Simulation summary

| crystal | space group | theory | volume [Å³ per atom] | experiment |
|---|---|---|---|---|
| KFeP | P4/nmm, #129 | r2SCAN | 27.0 | - |
| MoICl$_6$ | C2/m, #12 | r2SCAN+U+rVV10 | 27.3 | - |
| CuIn$_2$PN$_4$ | I$\bar{4}$, #82 | r2SCAN | 12.3 | - |
| Ca$_5$Mn$_4$O$_{10}$ | C2, #5 | r2SCAN+U | 12.9 | - |
| NaLiMnS$_2$ | P3m1, #156 | r2SCAN+rVV10 | 18.6 | - |
| CaScNi$_3$Si$_4$ | Cmcm, #63 | r2SCAN | 15.1 | - |
| Ca2 I6 Th1 | C2/m, monoclinic | r2SCAN+rVV10 | 38.8 | - |
| LiPdHg2Bi2 | F222 | PBE | 23.1 | - |
| KAuO$_2$ | I4$_1$/a, #88 | r2SCAN | 16.1 | KAuO2 (Pmmm): volume = 15.75 Å³/atom (diffraction) |
| KVF$_3$ | Pm$\bar{3}$m, #221 | PBE | 14.5 | - |
| Na$_4$SiO$_4$ | Cmcm, #63 | HSE06 | 12.8 | Na4SiO4 (P-1): volume = 12.71 Å³/atom (diffraction) |
| DyPdIn | P-62m | PBE | 22.1 | - |
| SbSe$_7$I | P$\bar{1}$, #2 | r2SCAN+D4 | 31.3 | - |
| CsMnS$_2$ | I$\bar{4}$2d, #122 | r2SCAN+rVV10 | 28.3 | - |
| K$_2$NiH$_6$ | Fm$\bar{3}$m, #225 | r2SCAN | 13.8 | - |
| ScNi3B | Pm-3m | PBE | 12.0 | - |